DFT results

1. Li2CuP (space group P6_3/mmc): DFT (r2SCAN) V/N 13.4 Å³/atom [experimental value: volume = 13.67 Å³/atom (150 K, diffraction)]
2. MgSe0.5Te0.5 (space group P6_3mc), chemically disordered alloy: r2SCAN+rVV10 V/N 29.5 Å³/atom
3. GdV0.625Al0.375O3 (space group Pnma), random alloy: r2SCAN+U V/N 11.1 Å³/atom
4. AgGaS0.208Se1.792 (space group I-42d), random alloy: DFT (r2SCAN) V/N 24.5 Å³/atom
5. Ta0.5V1.5O5 (space group C2/c), random alloy: DFT (r2SCAN) V/N 10.7 Å³/atom
6. ZrNb2C3 (space group Immm): DFT (r2SCAN) V/N 11.8 Å³/atom
7. CoPdMnAl (space group Fm-3m), random alloy: DFT (r2SCAN) V/N 13.1 Å³/atom
8. CaMn8S16 (space group P-3m1): r2SCAN+rVV10 V/N 19.3 Å³/atom